Simulation summary

| compound | space group | system | functional | remark | result | lab value |
|---|---|---|---|---|---|---|
| Y5HfN6 | C2/m | (010) slab, 10.1 Å slab | r2SCAN+D3(BJ)-ATM | - | DOS within ~0.2 eV of E_F 0.243 states/eV per atom | - |
| wolframite-type nickel molybdate | - | Ni-site Sn, 1 of 4 replaced | DFT-PBEsol | not the ground state | total spin magnetic moment of the cell 4 μB; largest single-site spin moment (m_max) 1.278 μB | - |
| Au2In2SnSb | P-4m2 | - | optB88-vdW | - | DOS within ~0.4 eV of E_F 0.419 states/eV per atom | - |
| NiV2Se4 | C2/m | (010) slab, 5.0 Å slab | DFT (LDA) | - | electron work function 5.24 eV | - |
| ZrNi3Zn2 | P-3m1 | - | DFT-PBEsol | - | DOS within ~0.4 eV of E_F 0.641 states/eV per atom; G_H 23.97 GPa; Hill-averaged Young's modulus 68.54 GPa; c11 247.3 GPa; c12 127.5 GPa; c13 122.6 GPa | - |
| IrCo5Ni4 | P3m1 | Ni-site Pd (site 2 of 4), 25% Pd doping | DFT-PBEsol | doubtful | DOS within ~0.4 eV of E_F 1.157 states/eV per atom; spin polarization near E_F -46.31 %; total spin magnetic moment of the cell 10.78 μB | - |
| Cd6HgSe7 | R3m | neutral Cd vacancy (site 1 of 6), 42-atom cell, from the pure elements | PBEsol+D3(BJ) | doubtful: it includes the strain energy of another functional's geometry | formation energy E_f 3.39 eV | - |
| Cs2CrF6 | Fm-3m | (110) slab, 12.6 Å slab | DFT-HSE06 | - | largest single-site spin moment (m_max) 1.938 μB | - |
| BaMg3 | P63/mmc | - | DFT-PBEsol | - | DOS within ~0.2 eV of E_F 1.027 states/eV per atom | - |
| Ti2Ga3 | P4/m | (110) slab, 8.8 Å slab | DFT-PBEsol | - | DOS within ~0.2 eV of E_F 0.904 states/eV per atom | - |
| titanium monosilicide (TiSi) | Cmmm | (100) slab, 16.2 Å slab | rVV10 | doubtful | DOS within ~0.2 eV of E_F 0.630 states/eV per atom | - |
| CuSnBi | F-43m | Sn-site Sb, 1 of 8 replaced | DFT-r2SCAN | - | substitutional energy 0.17 eV | - |
| beta-copper iodide | P-3m1 | - | HISS+SOC | - | CBM effective mass 0.25 m_0 | CuI (F-43m): electron mass = 0.3 m_e (quoted handbook value) |
| SrRuRhSi2 | I-4m2 | - | DFT-r2SCAN | - | formation enthalpy -0.88 eV per atom | - |
| BaSr2O3 | Immm | - | r2SCAN-L | - | calculated minimum vertical band gap 2.710 eV | - |
| CdMo11Ir4 | Immm | small pair separation | DFT-r2SCAN | - | minimum Cd–Cd separation 2.508 Å | - |
| RuCo3CuAl3 | P4mm | neutral Al vacancy (next to 5 Al, 5 Co and 4 Ru), 32-atom cell | DFT-r2SCAN | - | DOS within ~0.4 eV of E_F 0.641 states/eV per atom; spin polarization near E_F -37.12 %; total spin magnetic moment of the cell 17.52 μB; largest single-site spin moment (m_max) 2.042 μB | - |
| Ga6Al2AsSb7 | P3m1 | neutral As-on-Al antisite defect (site 1 of 2), simulation box of 48 atoms | HSE12s | - | calculated electronic gap between occupied and empty levels 0.000 eV | - |
| HfPd | Cmcm | Pd-site Pt, 1 of 12 replaced | BEEF-vdW | doubtful: it includes the strain energy of another functional's geometry | substitutional energy -1.00 eV | - |
| PbC2N2S2 | C2/c | neutral C vacancy, relative to the pure elements, supercell of 28 atoms | DFT-r2SCAN | - | formation energy E_f 1.79 eV | - |
| HfCrP | P-62m | (10-10) surface, 11.4 Å film | DFT-PBEsol | - | electron work function 4.03 eV | - |
| Ti2PtAl3 | P63/mmc | - | DFT-r2SCAN | - | DOS within ~0.4 eV of E_F 0.550 states/eV per atom; spin polarization near E_F -20.65 %; largest single-site spin moment (m_max) 0.857 μB | - |
| cubic STO | Pm-3m | Ti-site Mn, 1 of 8 replaced | mBJ | - | total spin magnetic moment of the cell 3 μB; largest single-site spin moment (m_max) 2.509 μB | - |
| HfUN2 | P4/mmm | - | DFT-r2SCAN | - | DOS within ~0.4 eV of E_F 0.859 states/eV per atom; G_H 138.5 GPa; Hill-averaged Young's modulus 352.9 GPa; mixing enthalpy with respect to Fm-3m UN and Fm-3m HfN 60.80 meV/atom; Poisson's ratio (Voigt–Reuss–Hill average) 0.275; longitudinal wave velocity of the polycrystalline aggregate 5.575 km/s | - |
| Pd5Sn | C2/m | Pd-site Pt (site 3 of 3), 1 of 30 replaced | DFT-PBEsol | - | DOS within ~0.4 eV of E_F 0.818 states/eV per atom | - |
| MgIrO4 | P21/c | neutral Mg-on-Ir antisite defect, relative to the pure elements, supercell of 24 atoms | DFT-r2SCAN | - | formation energy E_f 0.12 eV | - |
| rh-indium(III) oxide | - | In-site Lu, 1 of 12 replaced | DD-r2SCANH | - | calculated widest band gap in the vicinity of the Fermi level 3.580 eV; calculated electronic gap between occupied and empty levels 3.580 eV | undoped In2O3 (corundum (α), R-3c): optical gap = 3.7 eV |
| HfSn4Se10 | P-3m1 | Se-site As (site 3 of 5), 1 of 30 replaced | HSE06+D3(BJ) | doubtful | calculated widest band gap in the vicinity of the Fermi level 0.764 eV | - |
| Sr4Pb4S4Te3Se | R3m | - | OFR2 | - | m_h* (harmonic average over directions) 0.520 m_0 | - |
| TaWMo2 | Imm2 | (010) surface, 9.0 Å film | vdW-DF-cx | - | electron work function 4.35 eV | - |
| Mn5Al8 | R3m | - | PET-OMat-S (machine-learned potential) | - | formation enthalpy -0.21 eV per atom | formation enthalpy = -0.136 eV/atom (298 K) |
| CdZn2SSe2 | I-4m2 | - | DFT (LDA) | - | CBM effective mass 0.09 m_0 | - |